Calculated properties

formula & symmetry & system & method & calculated band gap [eV] & lab value \\
\hline
CsK2Pt2RbTe4 & C2, #5 & (010) in-plane biaxial strain of -1% & HSE06 & 1.68 & - \\
AsCo3O8 & R-3m, #166 & under an applied pressure of 5 GPa & PBEsol+DMFT & 0.00 & - \\
Al3As2Sb & P-3m1, #164 & P-3m1 chemical order, 17% hetero-pairs & TPSS & 0.00 & - \\
β-tetrathiafulvalene (C6H4S4) & - & under an applied pressure of 1 GPa & HSE06+D3(BJ) & 2.49 & - \\
Hf3S2SeTe3 & R3, #146 & - & LDA & 0.00 & - \\
V3Ga & P63/mmc & - & HISS & 0.00 & V3Ga (Pm-3n): band gap 0 eV (a metal, no gap) \\
GeO4Si3Sr12 & Pm, #6 & +1.5% strain applied along the [001] axis & CAM-B3LYP & 3.22 & - \\
CCr2Ga MAX phase & P63/mmc, #194 & +1% strain applied along the [0001] axis & TM & 0.00 & unstrained CCr2Ga (Cr2AlC type, P63/mmc): band gap 0 eV (a metal, no gap) \\
Co2LiSi & Fm-3m, #225 & - & WC & 0.00 & - \\
InLiPdZr & P-43m, #215 & - & r2SCAN+rVV10 & 0.00 & - \\
Ca2GeO4 & I4/mmm & at 16 GPa & HSE06 & 6.15 & - \\
La12Sn3Al & P4/mmm & on the lattice of La12Zn3Al & PBEsol & 0.00 & - \\
CaGe2O8Pb3 & C2, #5 & -0.5% strain applied along the [010] axis & HSE06 & 4.03 & - \\
ordered Sn0.5Ge1.5C & P3m1, #156 & - & PBEsol & 0.00 & - \\
AsKNa2O4 & I-42m, #121 & - & HSE06 & 5.45 & - \\
ilmenite-type LiNbO3 & R-3, #148 & sheared by +1.8% between the [1-100] and [0001] axes & HSE06 & 5.60 & unstrained LiNbO3 (R3c): optical gap 3.83 eV (optical absorption) \\